Simulation summary

crystal  space group  system  method  remark  result  measured
MoWSe6  Amm2  -  DFT-HSE06  -  calculated band gap 0.00 eV  -
Zr-Ag-Al compound Zr₂AgAl₂  P4/mbm, tetragonal  (100) face, film 16.6 angstroms in thickness  vdW-DF3-opt2  -  work function 3.97 eV  -
Mo-Pt-Cu compound MoPt₅Cu₄  P4/mmm, tetragonal  (110) face, film 3.9 angstroms in thickness  vdW-DF-cx  -  density of states within about 0.2 eV of the Fermi level 1.069 states/eV per atom  -
NiAuSnSb  P3m1  -  optB86b-vdW  doubtful: it includes the strain energy of another functional's geometry  formation energy -0.22 eV per atom  -
3R graphite (carbon)  -  Cl_C, 1-in-64 replacement  DFT-HSE06  doubtful: it includes the strain energy of another functional's geometry  substitution energy 8.87 eV  -
Y5NiAu4  P4/mmm  (101) surface, 6.9 Å film  AM05  -  density of states within about 0.2 eV of the Fermi level 0.749 states/eV per atom  -
ordered Hf₀.₅Zr₂.₅Fe₄In  C2/m, monoclinic  -  DFT-r2SCAN  -  density of states within about 0.4 eV of the Fermi level 0.845 states/eV per atom; energy of mixing from Hf3Fe4In and Zr3Fe4In in the R-3m structure -4.649 meV/atom  -
Sc₃Si₂ (scandium silicide)  P4/mbm, tetragonal  Ni_Si, 1-in-12 replacement  DFT-r2SCAN  -  substitution energy 1.03 eV  -
inverse Heusler Mn₂CoSb  -  -  DFT-r2SCAN  doubtful: the run may have ended in a false, metastable or unconverged electronic or spin state  density of states within about 0.4 eV of the Fermi level 1.030 states/eV per atom; spin polarisation near the Fermi level -60.21 %; largest spin moment on one atom 3.464 μB  -
Al₂NP  P-4m2, tetragonal  neutral Pᵢ, 32-atom host supercell  DFT-PBEsol  doubtful: the average over energy may be far from the value at the Fermi level itself, and can even change the other way  density of states within about 0.4 eV of the Fermi level 0.115 states/eV per atom  -
Ca₂LaAgF₈ (calcium lanthanum silver fluoride)  I4/mmm, tetragonal  Y_Ca, 1-in-4 replacement  DFT-HSE06  -  calculated widest gap near the Fermi level 4.878 eV; calculated gap between filled and empty levels 0.000 eV  -
MgCu₂SiS₄  Pmn2₁, orthorhombic  -  DFT-r2SCAN  -  lattice constant a 7.527 Å; lattice constant b 6.400 Å; lattice constant c 6.163 Å  a = 7.563, b = 6.448, c = 6.179 Å (293 K, diffraction, on the paper's own axes)
ordered LiIn₀.₅Al₀.₅Se₂  I-42m, tetragonal  neutral Cuᵢ, 40-atom cell, chemical potentials of the pure elements  DFT-HSE06  doubtful: it includes the strain energy of another functional's geometry  formation energy 1.67 eV  -
WTlOBr4  C2/m  -  r²SCAN+rVV10  -  density of states within about 0.4 eV of the Fermi level 0.568 states/eV per atom  -
ordered HfS₁.₅Se₀.₅  P2₁/m, monoclinic  2D form, thickness of 3 layers  rVV10  -  electron affinity 5.26 eV  -
tetragonal calcium tungstate  -  -  DFT-HSE06  -  volume 13.2 Å³ per atom  volume = 13.03 Å³/atom (diffraction)